| Compound | Symmetry | Case | Functional | Remark | Result | measured |
|---|---|---|---|---|---|---|
| Al3Ta3N8 | Pm | - | GGA-PBEsol | - | theoretical electronic band gap 1.97 eV | - |
| ordered MoS0.5Se1.5 | - | free-standing 2D crystal, -1.6% equibiaxial in-plane strain | r²SCAN | doubtful | electron band mass 0.62 m0 | - |
| Cs2PbF6 | Fm-3m | using the Cs2GeF6 cell parameters | PBE+D3 | - | B_0 26 GPa | - |
| GaAl5N6 | P3m1 | - | DFT-LDA | doubtful: it includes the strain energy of another functional's geometry | E_form -1.56 eV atom⁻¹ | - |
| Fe | I4/mmm | - | GGA-PBE | - | average volume per atom 10.8 Å^3/atom | Fe (Im-3m): volume 11.77 Å³/atom (300 K, diffraction) |
| HfNi12Ga3 | P4/mmm | +2% biaxial strain in the (001) plane, other dimensions held | DFT-LDA | - | mean NN distance 2.490 Å; shortest Ni–neighbor distance in the first coordination shell 2.474 Å; maximum distance from Ni to its first-shell neighbors 2.599 Å | - |
| CaAl2Ge2 | P-3m1 | - | DFT-LDA | - | electronic density of states near the Fermi level (within about 0.2 eV) 0.118 states/eV per atom | - |
| GaAl2N3 | P3m1 | (10-10) biaxial strain, ε = +0.75% | GLLB-SC | doubtful | hole conductivity effective mass (directional harmonic mean) 0.618 m0 | - |
| TiVGeSi3 | C2 | -0.8% uniaxial deformation along [001] | GGA-PBE | - | maximum distance from Ti to its first-shell neighbors 2.822 Å; ⟨ε_⊥⟩ 0.174 % | - |
| ordered AgTa0.5Nb0.5O3 | R3 | (0001) biaxial strain, ε = +2.4% | HSE06@PBE | - | theoretical electronic band gap 3.79 eV | - |
| ordered Ge1.5Si1.5N4 | C2 | -4.5% uniaxial deformation along [001] | PBE+D3(BJ) | - | theoretical direct band gap 2.892 eV | - |
| GeSc2Se2Te2 | Imm2 | -1.2% uniaxial deformation along [001] | GGA-PBE | - | average volume per atom 26.5 Å^3/atom | - |
| Pb2SiSe4 | P21/c | +1.5% (001) biaxial strain, out-of-plane dimension fixed | r²SCAN | doubtful: the result may have an error that comes from the set-up or the analysis | electron band mass 0.46 m0 | - |
| TiPtSe4 | P2/m | at 8 GPa | PBE+D3(BJ) | doubtful | electronic density of states near the Fermi level (within about 0.2 eV) 0.276 states/eV per atom | - |
| wurtzite AlN | P63mc | - | DFT-LDA | - | θ_D from elastic constants 942.0 K | Debye temperature 1150 K (wurtzite) |
| SnGe5Se2Te4 | Cm | - | GGA-PBE | - | theoretical electronic band gap 0.44 eV | - |